Compound  Space group  Theory  Formation energy [eV per atom]  experiment
cubic LiScPdIn  F-43m, no. 216  PBE  -0.63  -
rhombohedral K2UTcO6  R-3m, no. 166  r²SCAN  -2.42  -
monoclinic Hf2TiO6  P21/c, no. 14  PBE  -3.28  -
orthorhombic FeCrS3  Pnma, no. 62  r²SCAN  -0.74  -
Li8Co3S8  R3m  r²SCAN  -1.00  -
Li3Sb  Fm-3m  HSEsol  -0.74  -
monoclinic Cu2O(SeO4)  C2/m, no. 12  r²SCAN  -0.69  -
K2PdBr4  C2/m  r2SCAN+rVV10  -1.29  K2PdBr4 (P4/mmm): formation enthalpy = -938.1 kJ/mol, or -1.389 eV/atom (298 K)
MgSO4  Pnma  r²SCAN  -2.12  formation enthalpy = -1290 kJ/mol, or -2.22 eV/atom (powder, 298.15 K, HCl solution calorimetry by Ko and Daut)
tetragonal LaIr2P2  P4/nmm, no. 129  r²SCAN  -1.14  -
hexagonal yttrium indium oxide  P63/mmc, no. 194  r²SCAN  -2.83  -
rhombohedral Zr2Co11  R-3m, no. 166  PBE  -0.03  -
monoclinic (AsCl3)(AsOCl3)  Cm, no. 8  r2SCAN+rVV10  -0.83  -
tetragonal LiMnAs  P4/nmm, no. 129  r²SCAN  -0.71  -
orthorhombic Ta3CoB4  Immm, no. 71  PBE  -0.55  -
sulvanite (Cu3VS4)  -  r²SCAN  -0.72  -
rhombohedral lithium indium diselenide  R-3m, no. 166  r²SCAN  -0.99  -
triclinic NaMnF4  P-1, no. 2  PBE  -2.58  -
Tl3BO3  P63/m  HSE06  -1.33  -
rhombohedral Ni2MnReO6  R3, no. 146  r²SCAN  -1.54  -
Ti2NiP2  Pnma  r²SCAN  -1.20  -
monoclinic NbI3Br  C2/m, no. 12  r2SCAN+rVV10  -0.70  -
monoclinic TaI4Br  C2/m, no. 12  optB86b-vdW  -0.51  -
cubic Hf4OsIr3  Im-3m, no. 229  r²SCAN  -0.88  -